Calculated properties

compound, symmetry, case, functional, remark, result, expt.
GeMg2O4, No. 164, -0.5% (0001) biaxial strain, MACE-MPA-0 (machine-learned potential), -, strain energy per atom 0.387 meV/atom; ⟨σ∥⟩ (tension positive) -1.094 GPa, -
BeCu3O4 (beryllium copper oxide), No. 8, -, LDA, -, DOS near EF (about ±0.2 eV) 0.951 states/eV per atom; highest spin magnetic moment among all atomic sites 0.000 μB, -
MgO (magnesium oxide), No. 225, uniaxial strain ε = +2% along [111], GGA-PBEsol, -, lowest Γ-point phonon frequency excluding acoustic modes (imaginary reported as negative) 378.6 cm^-1; average ε∞ 3.185; orientationally averaged refractive index in the long-wavelength limit 1.785; Δn (ne − no) 0.010, "unstrained MgO (Fm-3m): electronic permittivity 2.95 (table mostly at 300 K), refractive index 1.74 (mean index)"
NaLaScNbO6, C2/m, -, GGA-PBEsol, -, cell volume per atom 13 Å^3/atom, -
WRu3O8 (tungsten ruthenium oxide), No. 65, -, GGA-PBE, -, volumetric mass density 7.796 g/cm^3; mean distance to the closest neighbouring atom 1.947 angstrom; a-axis length 6.664 angstrom; unit-cell parameter b 6.769 angstrom; cell length c 5.809 angstrom; average nearest-neighbor distance at the 6-coordinate W site 1.960 angstrom, -
Ga2NP, No. 156, -, SevenNet-0 (machine-learned potential), -, cell volume per atom 17 Å^3/atom, -
Sc2InN3 (scandium indium nitride), No. 139, -, LDA, -, cell volume per atom 11 Å^3/atom, -
Mg2NiAgSb2 (magnesium nickel silver antimonide), No. 120, -, GGA-PBE, -, a-axis length 8.919 angstrom; cell length c 12.45 angstrom, -
wurtzite BN, -, -, GFN1-xTB (tight binding), -, Hill shear modulus 361.2 GPa; VRH Young's modulus 827.1 GPa; elastic stiffness c11 905.1 GPa; elastic stiffness c12 169.2 GPa; elastic stiffness c13 76.55 GPa, "BN (cubic, F-43m): shear modulus 405 GPa (polycrystal, 298 K, binderless sintered, grain size 2-12 um); BN (hexagonal, P63/mmc): Young's modulus 35 GPa (ceramic, hot-pressed, perpendicular direction)"
orthorhombic N2SiZn, No. 33, -, HSE06@PBE, -, calculated bandgap energy 4.7 eV, -
hexagonal MnFeP, P-62m, -, r²SCAN, -, formation energy per atom -0.5 eV atom⁻¹, -
CuO6SbZn3, No. 167, -, MACE-MPA-0 (machine-learned potential), -, lowest Γ-point phonon frequency excluding acoustic modes (imaginary reported as negative) -117.5 cm^-1, -
SnS2 (tin sulfide), -, "freestanding sheet, biaxial in-plane strain ε = +1.5%", GGA-PBEsol, -, electron affinity χ 5.3 eV, -
Tl4SnS4 (thallium tin sulfide), No. 215, -, LDA, -, CBM effective mass 0.36 m_0, -
8H-SZn, No. 186, -1% (0001) biaxial strain, HSE06@PBE, -, calculated bandgap energy 3.2 eV, "unstrained SZn (8H, P63mc): band gap 3.83 eV"
Sr2TiPbO6, Amm2, -, HSEsol, -, calculated bandgap energy 1.9 eV, -
SiGe, P63/mmc, -, r²SCAN, -, cell volume per atom 18 Å^3/atom, -
rock salt NTi, No. 225, +2.4% (001) biaxial strain, MEAM (force field), -, strain energy per atom 21.84 meV/atom; ⟨σ∥⟩ (tension positive) 14.34 GPa, -
rock salt MgS, -, -, GGA-PBE, -, cell volume per atom 18 Å^3/atom, volume 17.61 Å³/atom (diffraction)
Gd3GeSi, No. 65, -, PBE+U, -, cell volume per atom 25 Å^3/atom, -
Pr2O3 (praseodymium oxide), No. 164, -, HSE, -, highest spin magnetic moment among all atomic sites 1.892 μB, -
MoTe2 (molybdenum telluride), -, freestanding sheet, rSCAN, -, calculated bandgap energy 1.1 eV, -
AlS (aluminum sulfide), No. 186, with the lattice vectors of GaS, r2SCAN+D3(BJ)-ATM, -, CBM effective mass 0.56 m_0, -
SrPbF4, P4/mmm, -, GGA-PBEsol, -, cell volume per atom 16 Å^3/atom, -
K2PdAgF6 (potassium palladium silver fluoride), No. 225, -, rev-vdW-DF2, doubtful: it includes the strain energy of another functional's geometry, formation energy per atom -2.0 eV atom⁻¹, -
Sc2BiAlO6 (scandium bismuth aluminum oxide), No. 146, "ε = +2% along [0001], all other strain components zero", SevenNet-0 (machine-learned potential), -, "strain energy per atom 3.020 meV/atom; uniaxial stress (+ tensile, − compressive) 3.924 GPa", -
Pt2GeSi, Pmc21, +3.38% shear strain between [001] and [100], RPBE, -, DOS near EF (about ±0.2 eV) 0.234 states/eV per atom, -
marcasite FeS2, -, +3% (001) biaxial strain, GW (G0W0 from PBEsol), "doubtful: the step to a band edge, which was taken from another method's bands, may not hold here", calculated direct band gap 1.008 eV, -
CNNbTa, No. 8, "Cm ordered phase, 62% dissimilar pairs", PET-OMat-S (machine-learned potential), -, energy relative to the Cm ordering with 75% unlike pairs -0.383 meV/atom, -
Ba2RuNbO6 (barium ruthenium niobium oxide), No. 123, -, r²SCAN, doubtful: it includes the strain energy of another functional's geometry, formation energy per atom -2.6 eV atom⁻¹, -
Si2O3H2, R-3, -, r2SCAN+D3(BJ), -, CBM effective mass 1.25 m_0, -
hexagonal NW, No. 187, "ε = +1.5% along [11-20], all other strain components zero", MACE-MPA-0 (machine-learned potential), without LO-TO splitting, top zone-centre optical mode 554 cm^-1, -